When K2SeCl2Br4 [I4/m] is calculated with r2SCAN, the formation energy is -1.18 eV per atom.
We ran MS-B86bl on Sc3CoGa3Ge2 [P-62m] (uniaxial [1-100] strain of -0.75%) and found that its computed band gap is 0.00 eV.
When C15 ZrMo2 is calculated with MACE-MPA-0 (machine-learned potential), the volume is 18.3 Å³ per atom. Experiment gives it a volume of 18.15 Å³/atom (diffraction).
When KLaZrTiO6 [F-43m] is calculated with MACE-MPA-0 (machine-learned potential), the volume is 13.3 Å³ per atom.